Calculated properties

Calculations on a (001) slab of tetragonal SnF₂ (thickness t = 10.3 Å) with DFT (PBEsol) yield a VBM depth below vacuum of 5.45 eV.
Calculations on a sheet of W3Se5S with rev-vdW-DF2 (remark: doubtful) yield a VBM depth below vacuum of 5.51 eV.
Calculations on a (100) slab of ordered Hf₀.₅Zr₀.₅O₂ (I4̄m2) (thickness t = 4.0 Å) with DFT (PBEsol) yield a VBM depth below vacuum of 7.39 eV.
With DFT (PBE), we obtain for a (010) slab of Al₃BP₄ (Cm) (thickness t = 3.7 Å) a VBM depth below vacuum of 5.75 eV.
With DFT-LDA, we obtain for an ultrathin sheet of BiSbSe₃ (R3m) (3L) a VBM depth below vacuum of 5.47 eV.
Calculations on a (110) slab of InSb-I (thickness t = 11.7 Å) with BLYP yield a VBM depth below vacuum of 4.30 eV. Measurements on it find an ionisation energy of 4.77 eV (single crystal, (110) face, 300 K, p-type, 5e14 cm-3, photoelectric emission).
Calculations on a (112̄0) slab of Ca₂N (R3̄m) (thickness t = 7.1 Å) with r2SCAN meta-GGA yield a VBM depth below vacuum of 2.22 eV.
Calculations on an ultrathin sheet of PbBrI (R3m) (2L) with r2SCAN meta-GGA (remark: doubtful) yield a VBM depth below vacuum of 7.08 eV.
Calculations on a (010) slab of β-LiAsSe₂ (thickness t = 8.1 Å) with revPBE+D3(BJ) yield a VBM depth below vacuum of 5.17 eV.
With DFT-LDA, we obtain for the (001) surface of θ-Al2O3 (C2/m) (5.4 Å film) a VBM depth below vacuum of 6.89 eV.
With revPBE, we obtain for a (001) slab of scheelite-type HfGeO₄ (thickness t = 10.6 Å) a VBM depth below vacuum of 7.30 eV.
With PBE+D3(BJ), we obtain for an ultrathin sheet of ordered PtS₀.₅Se₀.₅Te (P3m1) (1L) (remark: doubtful) a VBM depth below vacuum of 4.79 eV.
With DFT-LDA, we obtain for a (112̄0) slab of ordered In₀.₅Ga₀.₅Te (R3̄m) (thickness t = 4.2 Å) a VBM depth below vacuum of 5.36 eV.
With r2SCAN meta-GGA, we obtain for a (110) film of AlSb (about 9 Å thick, with As for the outermost Sb) a VBM depth below vacuum of 5.23 eV.
Calculations on a (110) slab of rutile MgF₂ (thickness t = 13.1 Å) with DFT (PBEsol) yield a VBM depth below vacuum of 8.94 eV.
Calculations on an ultrathin sheet of GeP with HSE06@PBE yield a VBM depth below vacuum of 6.05 eV.
With revPBE, we obtain for a (112̄0) slab of InGaAlP₃ (P3m1) (thickness t = 8.0 Å) a VBM depth below vacuum of 5.42 eV.
Calculations on a (110) slab of CuInTe₂ (I4̄2d) (thickness t = 4.3 Å) with DFT (PBEsol) yield a VBM depth below vacuum of 4.63 eV.
With HSEsol, we obtain for a neutral missing S atom (V_S) in a sheet of PbS (calculated in a cell of 36 atoms) (remark: doubtful) a VBM depth below vacuum of 3.77 eV.
With DFT (PBEsol), we obtain for a (112̄0) slab of ordered CdS₀.₅Se₀.₅ (R3m) (thickness t = 4.2 Å) a VBM depth below vacuum of 5.85 eV.
Calculations on a (112̄0) slab of ordered In₀.₅Al₀.₅P₀.₅As₀.₅ (P3m1) (thickness t = 6.1 Å) with DFT (PBEsol) yield a VBM depth below vacuum of 5.49 eV.
Calculations on a (100) slab of ordered In₀.₅Ga₀.₅As₀.₅Sb₀.₅ (Pmm2) (thickness t = 6.6 Å) with DFT (PBE) yield a VBM depth below vacuum of 4.62 eV.
With DFT (PBEsol), we obtain for a (101) slab of ordered Ca₂Si₀.₅Ge₀.₅ (P4/mmm) (thickness t = 8.2 Å) a VBM depth below vacuum of 2.87 eV.
With DFT-LDA, we obtain for an ultrathin sheet of alpha-GeS (2L) a VBM depth below vacuum of 4.83 eV. In the lab, GeS (orthorhombic layered, Pnma) shows an ionisation energy of 5.74 eV (XPS).
Calculations on a (112̄0) slab of CdGeN₂ (P3m1) (thickness t = 8.2 Å) with DFT (PBEsol) yield a VBM depth below vacuum of 5.05 eV.
Calculations on the (11-20) surface of MgZnO2 (P3m1) (6.5 Å film) with DFT (PBEsol) yield a VBM depth below vacuum of 5.81 eV.
Calculations on a sheet of ZnCl2 (R-3m) (4 layers) with DFT-LDA yield a VBM depth below vacuum of 7.97 eV.
With HSE06@PBE, we obtain for a (112̄0) slab of alpha-AlH₃ (thickness t = 9.0 Å) (remark: doubtful: the step to a band edge, which was taken from another method's bands, may not hold here) a VBM depth below vacuum of 7.30 eV.
With RPBE, we obtain for an ultrathin sheet of α-GeSe (3L) a VBM depth below vacuum of 4.62 eV. Experiment gives GeSe (orthorhombic (GeS-type, Pnma)) an ionisation energy of 5.47 eV (photoemission).
Calculations on a (100) slab of Hg₂ZnSeTe₂ (Imm2) (thickness t = 8.8 Å) with PBE+D3(BJ) yield a VBM depth below vacuum of 5.00 eV.
With HSE06 hybrid DFT, we obtain for an ultrathin sheet of ordered SbOBr₀.₅I₀.₅ (P4mm) (1L) (remark: doubtful) a VBM depth below vacuum of 6.88 eV.
Calculations on a (110) slab of LiSi₂N₃ (Cmc2₁) (thickness t = 4.6 Å) with HSE06@PBE yield a VBM depth below vacuum of 6.14 eV.